Calculated properties

GeSi2 [I-4m2, tetragonal], -1% uniaxial strain along [001] by Tersoff (force field) (remark: without LO-TO splitting) => highest zone-center phonon frequency 517 cm⁻¹
ordered Cd0.25Mg0.75S0.5Se0.5 [P3m1, trigonal] by PET-OMAD-S (machine-learned potential) (remark: without LO-TO splitting) => highest zone-center phonon frequency 351 cm⁻¹
SrMgS2 [R-3m], -1% uniaxial strain along [11-20] by PET-MAD-S 1.6 (machine-learned potential) (remark: without LO-TO splitting) => highest zone-center phonon frequency 288 cm⁻¹
CuAlTe2 [P3m1], -3% biaxial strain in the (0001) plane, other dimensions held by GGA-PBE (remark: without LO-TO splitting) => highest zone-center phonon frequency 370 cm⁻¹
ordered Si0.5Sn0.5 [P63mc, hexagonal] by GGA-PBE (remark: without LO-TO splitting) => highest zone-center phonon frequency 336 cm⁻¹
nitratine (NaNO3) [R-3c] by GGA-PBE (remark: without LO-TO splitting) => highest zone-center phonon frequency 1369 cm⁻¹ [lab value: NaNO3 (R-3c): highest zone-centre phonon 1384 cm⁻¹ (powder, film, micro-Raman)]
ordered Zr0.5Ti0.5Se2, 2D slab by GGA-PBE (remark: without LO-TO splitting) => highest zone-center phonon frequency 274 cm⁻¹
ordered CdSe0.5S0.5 [P-4m2, tetragonal] by Stillinger-Weber (force field) (remark: without LO-TO splitting) => highest zone-center phonon frequency 368 cm⁻¹
niobium diselenide (NbSe2), 2D slab, +1.5% biaxial strain in its plane by GFN1-xTB (tight binding) (remark: without LO-TO splitting) => highest zone-center phonon frequency 251 cm⁻¹
PbTi2SnO6 [P4mm, tetragonal] by GGA-PBEsol (remark: without LO-TO splitting) => highest zone-center phonon frequency 753 cm⁻¹
HfSiC2 [R3m, rhombohedral] by GGA-PBEsol (remark: without LO-TO splitting) => highest zone-center phonon frequency 776 cm⁻¹
NiRu3Si8 [Pm-3m, cubic] by vdW-DF-C09 (remark: without LO-TO splitting) => highest zone-center phonon frequency 367 cm⁻¹